{"compound": "ScIn6AlN8", "space_group": "C2/m, no. 12", "system": "cadmium substitutional on indium (CdIn) (site 2 of 3), 1 in every 12 substituted", "method": "r²SCAN+rVV10", "calculated widest gap in the density of states around E_F [eV]": 0.929, "calculated HOMO-LUMO gap [eV]": 0.000}
{"compound": "NiWO4", "space_group": "P2/c, no. 13", "system": "aluminum substitutional on nickel (AlNi), 1 in every 4 substituted", "method": "HSE06", "remark": "not the ground state", "calculated widest gap in the density of states around E_F [eV]": 3.042, "calculated HOMO-LUMO gap [eV]": 0.000, "cell spin magnetic moment [μ_B]": 5, "maximum spin magnetic moment on a single atom [μ_B]": 1.693, "expt.": "undoped NiWO4 (wolframite, P2/c): band gap 2.97 eV"}
{"compound": "Hf4S2Se5Te", "space_group": "Pm, no. 6", "system": "neutral tellurium vacancy (VTe), 48-site supercell", "method": "rVV10", "remark": "doubtful", "calculated widest gap in the density of states around E_F [eV]": 0.452}
{"compound": "GaAl5As6", "space_group": "Pmm2, no. 25", "method": "HSE06@PBE", "calculated widest gap in the density of states around E_F [eV]": 2.065, "calculated HOMO-LUMO gap [eV]": 2.065}
{"compound": "MgZn3S2Se2", "space_group": "P3m1, no. 156", "system": "neutral sulfur vacancy (VS) (site 2 of 4), 64-site supercell", "method": "HSE06", "calculated widest gap in the density of states around E_F [eV]": 2.015, "calculated HOMO-LUMO gap [eV]": 2.015}
{"compound": "SiS2", "space_group": "P21/c", "system": "In substituting for Si, 12.5% In", "method": "rVV10", "calculated widest gap in the density of states around E_F [eV]": 2.414, "calculated HOMO-LUMO gap [eV]": 0.000}
{"compound": "Te2As2Se", "system": "two-dimensional crystal", "method": "HSE06", "calculated widest gap in the density of states around E_F [eV]": 1.218, "calculated HOMO-LUMO gap [eV]": 1.218}
{"compound": "CdGeP2 chalcopyrite", "system": "silicon substitutional on phosphorus (SiP), 1 in every 16 substituted", "method": "r2SCAN", "calculated widest gap in the density of states around E_F [eV]": 0.749, "calculated HOMO-LUMO gap [eV]": 0.124, "expt.": "undoped CdGeP2 (I-42d): band gap 1.8 eV (77 K, direct, E parallel c, photoluminescence)"}
{"compound": "GaAlS3", "space_group": "R32, no. 155", "system": "antimony substitutional on sulfur (SbS) (site 1 of 2), 1 in every 24 substituted", "method": "HSE06", "calculated widest gap in the density of states around E_F [eV]": 0.807, "calculated HOMO-LUMO gap [eV]": 0.807, "cell spin magnetic moment [μ_B]": 1, "maximum spin magnetic moment on a single atom [μ_B]": 0.261}
{"compound": "In3Ga2Al2Sb7", "space_group": "Cm, no. 8", "method": "HSE06", "calculated widest gap in the density of states around E_F [eV]": 0.549, "calculated HOMO-LUMO gap [eV]": 0.549}
{"compound": "RbC2N2I3", "space_group": "Pmmn", "system": "neutral N vacancy, 32-atom cell", "method": "LDA", "remark": "doubtful", "calculated widest gap in the density of states around E_F [eV]": 1.008}
{"compound": "In2Ge2O7", "space_group": "Fd-3m", "system": "Rh substituting for In, 1 in 8", "method": "r2SCAN", "calculated widest gap in the density of states around E_F [eV]": 1.227, "calculated HOMO-LUMO gap [eV]": 1.227, "expt.": "undoped In2Ge2O7 (C2/m): band gap 4.43 eV"}
{"compound": "RaGa2Br6", "system": "two-dimensional crystal", "method": "HISS", "calculated widest gap in the density of states around E_F [eV]": 4.947, "calculated HOMO-LUMO gap [eV]": 4.947}
{"compound": "BaTiO3", "space_group": "C2221", "system": "Pt substituting for Ti (site 1 of 2), 1 in 6", "method": "r2SCAN", "calculated widest gap in the density of states around E_F [eV]": 2.102, "calculated HOMO-LUMO gap [eV]": 2.102, "expt.": "undoped BaTiO3 (perovskite): band gap 3.4 eV (thermal gap (electron-hole ionisation enthalpy), extrapolated to 0 K)"}
{"compound": "MgCd4S5", "space_group": "I-4", "method": "TASK", "calculated widest gap in the density of states around E_F [eV]": 3.094, "calculated HOMO-LUMO gap [eV]": 3.094}
{"compound": "CdS", "space_group": "R3m, no. 160", "system": "neutral sulfur vacancy (VS) (site 4 of 4), 32-site supercell", "method": "HSE06", "calculated widest gap in the density of states around E_F [eV]": 2.054, "calculated HOMO-LUMO gap [eV]": 2.054, "expt.": "undoped CdS (phase not stated): band gap 2.43 eV (298 K, direct, bulk value)"}
{"compound": "ordered In0.25Ga0.75N", "space_group": "R3m, no. 160", "system": "germanium substitutional on indium (GeIn), 1 in every 4 substituted", "method": "PBEsol", "calculated widest gap in the density of states around E_F [eV]": 0.938, "calculated HOMO-LUMO gap [eV]": 0.000, "expt.": "In0.25Ga0.75N (alloy, P63mc): band gap 2.55 eV (film, 105 nm, 295 K, optical transmission)"}
{"compound": "Sr3IrO6", "space_group": "R-3, no. 148", "system": "chlorine substitutional on oxygen (ClO) (site 1 of 2), 1 in every 24 substituted", "method": "r2SCAN", "remark": "not the ground state; doubtful", "calculated widest gap in the density of states around E_F [eV]": 0.298}
{"compound": "ScAgSe2", "space_group": "P-421m", "system": "neutral Ag vacancy, 32-atom cell", "method": "r2SCAN", "calculated widest gap in the density of states around E_F [eV]": 0.786, "calculated HOMO-LUMO gap [eV]": 0.000}
{"compound": "ordered PdSe0.5S1.5", "space_group": "Pc, no. 7", "system": "neutral palladium vacancy (VPd) (site 2 of 2), 24-site supercell", "method": "HSE06", "calculated widest gap in the density of states around E_F [eV]": 0.599, "calculated HOMO-LUMO gap [eV]": 0.000}
{"compound": "Fr2NiO2", "space_group": "I4/mmm, no. 139", "method": "sX-LDA", "calculated widest gap in the density of states around E_F [eV]": 3.167, "calculated HOMO-LUMO gap [eV]": 3.167, "maximum spin magnetic moment on a single atom [μ_B]": 1.654}
{"compound": "Rb2CuVS4", "space_group": "Fddd, no. 70", "system": "tin substitutional on vanadium (Sn_V), 1 in every 4 substituted", "method": "HSE06", "calculated widest gap in the density of states around E_F [eV]": 1.923, "calculated HOMO-LUMO gap [eV]": 0.000, "cell spin magnetic moment [μ_B]": 1, "maximum spin magnetic moment on a single atom [μ_B]": 0.185}
{"compound": "ThRhSb", "space_group": "F-43m", "system": "neutral Rh vacancy, 24-atom cell", "method": "HSE06", "calculated widest gap in the density of states around E_F [eV]": 0.765, "calculated HOMO-LUMO gap [eV]": 0.000}
{"compound": "YScTi2O7", "space_group": "C2, no. 5", "system": "nitrogen substitutional on oxygen (NO) (site 3 of 4), N doping level: 7.14%", "method": "PBEsol", "calculated widest gap in the density of states around E_F [eV]": 2.470, "calculated HOMO-LUMO gap [eV]": 0.244}